Computed values

IrNbNi<sub>2</sub>Ta<sub>2</sub> (space group I4mm, no. 107) by HSE06 -> volume per atom 14.7 A^3/atom
CsNO<sub>3</sub> (space group Pmmn, no. 59) by r²SCAN -> volume per atom 17.6 A^3/atom [measured: CsNO3 (P31): volume = 18.00 Å³/atom (diffraction)]
CdHg3Se4 (space group P-43m) by PBEsol -> volume per atom 28.8 A^3/atom
Al<sub>3</sub>GeIn<sub>3</sub>Sc<sub>3</sub>Sn<sub>2</sub> (space group P-1, no. 2) by PET-OMat-S (machine-learned potential) -> volume per atom 21.1 A^3/atom
Mg6HgS6Se (space group R3m) by PET-OMat-S (machine-learned potential) -> volume per atom 24.2 A^3/atom
CuGa<sub>2</sub>Ni<sub>2</sub>RuV<sub>2</sub> (space group C222, no. 21) by SG4 -> volume per atom 12.4 A^3/atom
AgRu<sub>7</sub> (space group P4/mmm, no. 123) by SevenNet-0 (machine-learned potential) -> volume per atom 14.5 A^3/atom
Ta<sub>5</sub>V (space group P4/mmm, no. 123), uniaxially strained by -3% along [110] by PBEsol -> volume per atom 16.8 A^3/atom
LaAuGe (space group P-6m2) by PBEsol -> volume per atom 23.2 A^3/atom [measured: LaAuGe (P63mc): volume = 23.45 Å³/atom (diffraction)]
CaO<sub>8</sub>Sn<sub>2</sub>Sr<sub>3</sub> (space group Pm, no. 6) by rigid-ion Morse (force field) -> volume per atom 14.6 A^3/atom
MgSe (space group P42/mnm), +0.8% biaxial strain in the (100) plane by GAM -> volume per atom 28.9 A^3/atom
HfSiZn<sub>2</sub> (space group P4/mmm, no. 123) by AM05 -> volume per atom 15.1 A^3/atom